{"compound": "LaLuO3", "space_group": "Pnma", "experimental value": "optical gap 5.6 eV (at an unstated temperature, on a single crystal)", "method": "PBE+D3(BJ)", "computed energy gap [eV]": 4.1}
{"compound": "ZrHfSi2O8", "space_group": "Cmmm, No. 65", "method": "DFT (r2SCAN)", "computed energy gap [eV]": 2.2}